Computed values

Boltzmann equation in r2SCAN gives Hf2InN [P63/mmc] an off-diagonal share of the lattice thermal conductivity at 300 K from r2SCAN Boltzmann transport of 0.47 % and a mean phonon Γ/ω at 300 K (r2SCAN BTE) of 0.75 %. Boltzmann equation in r2SCAN+U predicts that Y2Cu2O5 [Pnma] has a relative contribution of phonon coherences to the lattice thermal conductivity at 300 K (BTE, r2SCAN+U) of 6.91 % and an average frequency-normalised phonon broadening at 300 K at the r2SCAN+U level of 2.4 %. Boltzmann equation in r2SCAN+rVV10 gives Mg2HgZnSe4 [I-42m] an off-diagonal share of the lattice thermal conductivity at 300 K from r2SCAN Boltzmann transport of 4.14 %, a max/min LTC anisotropy at 300 K (DFT-r2SCAN + BTE) of 1.22, a minimum principal component of κph(300 K) from the BTE at the r²SCAN level of 2.05 W/m-K, a mean phonon Γ/ω at 300 K (r2SCAN BTE) of 2.06 %, a κl,avg (300 K, phonon BTE, r2SCAN) of 2.35 W/m-K and an average κ_lat (r2SCAN+vdW, 300 K, grain size 50 nm) of 1.3 W/m-K. HSE06 hybrid DFT gives thortveitite-type cadmium pyrovanadate a static εr of 12.4. r2SCAN meta-GGA predicts that the (0 1 0) surface of TiRu3O8 [Immm] has a surface energy γ of 1.00 J m⁻². r2SCAN with the gap of HSE06, with independent particles gives KNaTeO3 [P-3] a 532 nm k value of the film of 0.00 and a Re(ñ) of the film at 532 nm of 1.76. Meep, on PBEsol predicts that zirconium digermanide [Cmcm] (gap: HSE06, wavelength: 365, period: 100, width: 30, height: 150) has a wire-grid polarizer extinction ratio at 365 nm of 38.0 dB and a pass-axis transmittance of the wire grid at 365 nm of 65 %. r2SCAN meta-GGA predicts that Ga2ZrO5 [Pnma] has a total magnetic moment per atom of 0.00 Bohr magnetons per atom. r2SCAN+U gives Ca3MnO4 [C2/m] a maximum local magnetic moment of 4.34 Bohr magnetons, a saturation magnetization of 0.00 T and an energy of the lowest non-ferromagnetic order relative to the ferromagnetic state of -3 meV per magnetic atom. AMSET without the carriers' screening of phonons (r2SCAN's bands fitted to HSE06's, with spin-orbit coupling) predicts that Cu2ZnIn2S5 [Cm] has a POP share of the total electron scattering rate at 600 K (pure crystal) of 95 %, an AMSET peak σS² along the most favourable axis divided by σS² along the least favourable axis at equal n-type doping and 600 K of 1.1, an AMSET power factor at 600 K and optimal electron doping along the most favourable axis of 6.1 μW/(cm K²), an electrical conductivity at an electron concentration of 10¹⁹ cm⁻³ and 600 K (AMSET) of 183 S/cm and an AMSET carrier mobility at an n-type doping level of 10¹⁹ cm⁻³ and T = 600 K of 115 cm²/(V s). r2SCAN meta-GGA predicts that CrB-type vanadium monoboride has a charge-current spin polarization Pj (majority spin positive) of 0.00 %, a minimum plasma energy ħω_p over all directions of 3.50 eV, a maximum plasma frequency over all directions of 4.43 eV, a resistivity–MFP product of 13.5 10⁻¹⁶ Ω m², a resistivity × electron MFP, best axis of 11.9 10⁻¹⁶ Ω m² and a ρ × λ (worst-case axis) of 17.9 10⁻¹⁶ Ω m². r2SCAN meta-GGA gives magnesium indium telluride [I-4] (temperature: 500, grain: 20) a phonon thermal conductivity along the c axis at 500 K from r2SCAN Boltzmann transport calculations of 2.05 W/m-K. r2SCAN meta-GGA predicts that the (1 0 1) surface of Pt8Si2B [C2/m] has a surface energy γ of 1.70 J m⁻². vdW-DF-cx gives Ta5SeS [I4mm] a mass per unit volume of 13.85 g/cc, a formation energy ΔEcp relative to the most competing phases of 16 meV atom⁻¹ and a density of states at the Fermi level of 0.49 per eV per atom. r2SCAN meta-GGA predicts that the (0 0 1) surface of Lu2HgO4 [C2/m] has a surface energy γ of 0.67 J m⁻². HSE06+D3 gives ZrOTe [P4/nmm] (temperature: 300) a κL along the highest-κL direction (BTE, HSE06, 300 K) of 15.57 W/m-K, a mean phonon thermal conductivity κph at 300 K for isotopically pure material (Boltzmann transport, HSE06) of 11.72 W/m-K, a τ_4ph⁻¹/τ_tot⁻¹ for heat-carrying phonons at T = 300 K (HSE06, Boltzmann equation) of 3.0 %, a Λ at κ_cum/κL = 0.5 (HSE06 phonon BTE, 300 K) of 42.3 nm, a lattice thermal conductivity along the a axis at 300 K from the Boltzmann transport equation with HSE06 of 15.57 W/m-K and a κL along b at 300 K (BTE, HSE06) of 15.57 W/m-K. r2SCAN+rVV10 gives Sb2Te2S [R-3m] a κL along a at 300 K (BTE, r2SCAN) of 2.08 W/m-K, a phonon thermal conductivity along b at 300 K from r²SCAN Boltzmann transport calculations of 2.08 W/m-K, a phonon thermal conductivity along the c axis at 300 K from r2SCAN Boltzmann transport calculations of 0.55 W/m-K, a phonon MFP at 50% of cumulative κL at 300 K from the Boltzmann transport equation with r2SCAN of 15.5 nm, a fractional four-phonon contribution to the inverse lifetime of heat-carrying phonons at 300 K from Boltzmann transport theory at the r2SCAN level of 14.0 % and a lattice thermal conductivity along the most conductive direction at 300 K (BTE, r2SCAN) of 2.08 W/m-K. r2SCANh gives ordered MgTe0.25Se0.5S0.25 [Pmn21] a high-frequency dielectric constant ε∞ of 4.25, a lowest zone-center optical phonon frequency of 54 1/cm and a highest Γ-point phonon frequency including LO–TO splitting of 373 1/cm. HSE06 hybrid DFT predicts that CaSn2O5 [Pbam] has an E_form of -2.04 eV per atom. r2SCAN+rVV10 predicts that Pt2S3 [R-3m] has a plasma frequency along the a axis of 3.32 eV, a b-axis plasma frequency of 3.32 eV, an ωp (E ∥ c) of 0.64 eV and a maximum plasma frequency over all directions of 3.32 eV. Measurements on ZnP2O6 (C2/c) find a volume of 11.31 Å³/atom (diffraction). r2SCAN meta-GGA predicts that alpha-ZnP2O6 [C2/c] has a cell volume per atom of 11.4 Å³ per atom. HSE06 hybrid DFT predicts that TiSn9O20 [C2/m] has a computed band gap in the presence of spin-orbit coupling of 3.36 eV, a mass per unit volume of 6.71 g/cc and a formation energy ΔEcp relative to the most competing phases of 13 meV atom⁻¹. r2SCAN meta-GGA predicts that MgCoNi [Amm2] has a shear modulus G of 61 GPa and a Young's modulus of 159 GPa. r2SCAN with independent particles and G0W0's gap, at long wavelengths predicts that MgGa2GeN4 [I-42m] has a static birefringence Δn (IPA) of 0.016 and a zero-frequency IPA refractive index n(0) of 2.14. AMSET without the carriers' screening of phonons (r2SCAN's bands fitted to HSE06's, with spin-orbit coupling) gives ZrSnTe4 [Cmc21] a POP share of the total electron scattering rate at 900 K (pure crystal) of 92 %, an AMSET peak σS² along the most favourable axis divided by σS² along the least favourable axis at equal n-type doping and 900 K of 5.7, an AMSET power factor at 900 K and optimal electron doping along the most favourable axis of 27.6 μW/(cm K²), an electrical conductivity at an electron concentration of 10¹⁹ cm⁻³ and 900 K (AMSET) of 25 S/cm and an AMSET carrier mobility at an n-type doping level of 10¹⁹ cm⁻³ and T = 900 K of 15 cm²/(V s). HSE06 hybrid DFT predicts that ordered Cs0.6Na0.4Cl [Immm] has a computed minimum direct energy gap of 6.04 eV, a mass per unit volume of 3.16 g/cc and a formation energy ΔEcp relative to the most competing phases of 29 meV atom⁻¹. r2SCAN meta-GGA predicts that VFeAs2 [P21/m] has a shear modulus G of 75 GPa and a Young's modulus of 178 GPa. G₀W₀@r2SCAN predicts that Hf2CSe MAX phase has an excited-electron lifetime at 2 eV from one-shot GW of 12.3 fs, an electron λ_inel (2 eV, G₀W₀) of 6.2 nm, an electron λ_inel (5 eV, G₀W₀) of 1.0 nm, a hot-hole lifetime at 2 eV (G0W0) of 9.7 fs and a G0W0 hole inelastic mean free path at 2 eV of 5.3 nm. a fit to the RPA's screening (on r2SCAN's bands) gives CaSc2S4 [Pnma] a range-separation parameter μ of 1.30 Å⁻¹. r2SCAN+rVV10 predicts that the (2 1 1) surface of Cs2HgAlBr6 [Fm-3m] has a work function Φ of 4.94 eV. r2SCANh gives ordered Sr0.5Ca1.5LaBiO6 [P1] a total magnetic moment per atom of 0.00 Bohr magnetons per atom. r2SCAN meta-GGA gives Ti7W8 [P42/mnm] a computed energy gap of 0.00 eV.